In experiments on ZnS (F-43m), the volume is 19.78 Å³/atom (diffraction).
Q: What does vdW-DF-cx give for zinc-blende ZnS (F-43m)?
A: The volume is 19 Å³ per atom.

Q: What does r²SCAN0 give for Th3P4-type Nd$_3$Te$_4$ (remark: 4f moments left out)?
A: The net moment is 0.1 μB per atom.

In the lab, MnO (Fm-3m) shows a formation enthalpy of -90 kcal/mol.
Q: What does PBE+U give for rock-salt MnO (Fm-3m)?
A: The energy of formation is -2.0 eV per atom.

When HgTe (F-43m) is measured, the volume is 33.85 Å³/atom (diffraction).
Q: What does r2SCAN give for HgTe (F-43m, #216)?
A: The volume is 35 Å³ per atom.

Measurements on InBr3 (C2/m) find a volume of 30.33 Å³/atom (diffraction).
Q: What does PBE+D3 give for InBr$_3$ (C2/m, #12)?
A: The volume is 32 Å³ per atom.

Measurements on SrFe2As2 (I4/mmm) find a highest zone-centre phonon of 264 cm⁻¹ (tetragonal ThCr2Si2 type, 300 K, polarized Raman scattering).
Task: estimate the r²SCAN+rVV10 result for SrFe$_2$As$_2$ (I4/mmm, #139) (remark: without LO-TO splitting).
Answer: top optical phonon 262 cm⁻¹

In experiments on TiSi (Pnma), the formation enthalpy is -39.2 kcal/mol, or -0.85 eV/atom (298 K).
Q: What does r²SCAN+D4 give for B27 TiSi?
A: The energy of formation is -0.8 eV per atom.

When RbF (Fm-3m) is measured, the zone-centre LO phonon is 286 cm⁻¹ (NaCl structure, 80 K, inelastic neutron scattering).
Task: estimate the LDA result for B1 RbF.
Answer: highest phonon at Γ with LO-TO splitting 286 cm⁻¹ and LO phonon at Γ 286 cm⁻¹

Experimentally, NiFe2O4 (inverse spinel, Fd-3m) has a saturation moment per atom of 0.329 μB (extrapolated to 0 K).
Task: estimate the r²SCAN+rVV10 result for inverse spinel NiFe$_2$O$_4$ (Imma, #74).
Answer: net moment 0.3 μB per atom

Q: What does r2SCAN give for Gd(NO3)(OH)2 (P21)?
A: The theoretical least direct gap is 4.12 eV.

Experimentally, Ca2Ge (Pnma) has a = 7.734, b = 4.834, c = 9.069 Å (diffraction, on the paper's own axes).
Task: estimate the r2SCAN result for orthorhombic Ca$_2$Ge.
Answer: lattice constant a 7.654 Å, lattice constant b 4.832 Å and lattice constant c 9.015 Å

Task: estimate the vdW-DF2 result for CaMgSi (Pnma, #62).
Answer: longitudinal speed of sound 6.65 km/s, transverse speed of sound 4.13 km/s and Debye temperature 472 K

Q: What does optB86b-vdW give for topaz-OH (Al$_2$SiO$_4$(OH)$_2$) (Pnma, #62)?
A: The theoretical least direct gap is 5.38 eV.

In the lab, LaVO4 (P21/c) shows a volume of 13.91 Å³/atom (diffraction).
Task: estimate the HSE06+D3 result for m-LaVO$_4$.
Answer: volume 13 Å³ per atom

Task: estimate the RPBE result for Ba$_3$ZnSb$_2$O$_9$ (P6$_3$/mmc, #194).
Answer: electronic permittivity 4.33

In the lab, CdO (Fm-3m) shows a volume of 12.95 Å³/atom (diffraction).
Q: What does LDA give for CdO (Fm-3m, #225)?
A: The volume is 12 Å³ per atom.